* hafnium lead carbide MAX phase, +1.5% (0001) biaxial strain: r2SCAN meta-GGA lowest q = 0 optical phonon frequency ν_opt (minus sign if imaginary) 44.82 cm⁻¹
* TiNbMoPt (F-43m), in the TiNbMoCo lattice: HSE06 hybrid DFT lowest q = 0 optical phonon frequency ν_opt (minus sign if imaginary) 168.1 cm⁻¹
* AlB2P3 (P3m1), under uniaxial strain of -1.5% in the [0001] direction: r2SCAN meta-GGA energy difference ΔE with respect to the unstrained lattice 3.424 meV per atom, tension-positive uniaxial stress -4.969 GPa
* dihafnium nitride (I4_1/amd): DFT (PBEsol) heat of formation -1.32 eV per atom
* Y2HfN3 (P-3m1): PET-OMat-S (machine-learned potential) bulk modulus 186 GPa
* Sc2LiCuO4 (R-3m), (1+1) SL: DFT-LDA (remark: doubtful) average electron effective mass 0.99 mₑ
* Ni2AuIn2 (P3m1): PET-OMat-S (machine-learned potential) C44 30.30 GPa, Poisson's ratio (Hill) 0.359, vL (polycrystal) 3.786 km/s, S-wave velocity of the polycrystalline material 1.777 km/s, θD^el 229.7 K
* InSb2Te (P-1): DFT (PBEsol) (remark: doubtful) b-axis length 6.900 Å
* Li2AgAuS2 (C2/m): r2SCAN meta-GGA calculated band gap 1.86 eV
* PdGaAl (F-43m): DFT (PBEsol) C44 32.29 GPa, direction-averaged Drude plasma frequency 8.527 eV, directionally averaged resistivity–mean free path product 7.788 10⁻¹⁶ Ω m², Poisson's ratio (Hill) 0.395, vL (polycrystal) 4.816 km/s, S-wave velocity of the polycrystalline material 2.005 km/s
* ordered Ba0.8Ca0.2Te (I4/mmm), in the Sr4CaTe5 lattice: PET-OMat-S (machine-learned potential) lowest q = 0 optical phonon frequency ν_opt (minus sign if imaginary) 23.34 cm⁻¹
* TiSi2-type RuAl2, +1.5% strain along [010], no Poisson relaxation: mBEEF energy difference ΔE with respect to the unstrained lattice 2.918 meV per atom, tension-positive uniaxial stress 4.926 GPa
* SrInAlTe4 (P4/nbm): DFT (PBEsol) average electron effective mass 0.20 mₑ
* Ba2CdB2O6 (C2/m): MACE-MPA-0 (machine-learned potential) heat of formation -2.59 eV per atom
* BeCu2Br2Cl2 (Fmm2): DFT (PBEsol) calculated band gap 1.99 eV
* antiperovskite Lu3AlC: HSE06 hybrid DFT electronic density of states near the Fermi level (within about 0.2 eV) 0.092 states/eV per atom
* Mg3Ta2O8 (R-3m): BLYP average high-frequency dielectric constant 3.341, mean long-wavelength refractive index 1.828, birefringence Δn (ne − no) 0.031
* wurtzite Si0.5Ge0.5, at p = 1 GPa: HSE06 hybrid DFT (remark: without LO-TO splitting) ω_max(Γ) 424 cm⁻¹; vs observed: Si0.5Ge0.5 (diamond-type random alloy, Fd-3m): highest zone-centre phonon = 490 cm⁻¹ (film, 300 K, Raman scattering)
* chalcopyrite copper indium telluride, -1.5% (110) biaxial strain: PET-OMAD-S (machine-learned potential) (remark: without LO-TO splitting) ω_max(Γ) 189 cm⁻¹
* Sr2Ca2Mg2AsP3 (Cm): SOGGA heat of formation -1.03 eV per atom
* ordered Zn0.4Hg0.6Te (I-4m2): SevenNet-l3i5 (machine-learned potential) heat of formation -0.29 eV per atom
* tetragonal scheelite BiVO4 (I41/a), -1.5% biaxial strain in the (110) plane: r2SCAN meta-GGA (remark: without LO-TO splitting) ω_max(Γ) 831 cm⁻¹; vs observed: unstrained BiVO4 (C2/c): highest zone-centre phonon = 831 cm⁻¹ (295 K, Raman scattering)
* MoPt2Ni (P4/mmm): DFT (PBEsol) (remark: doubtful: differences from other cells or methods may come from unequal k-meshes, smearings or other settings) C44 155.1 GPa
* Zr3Bi2 (R-3m): HSE06 hybrid DFT electronic density of states near the Fermi level (within about 0.2 eV) 0.610 states/eV per atom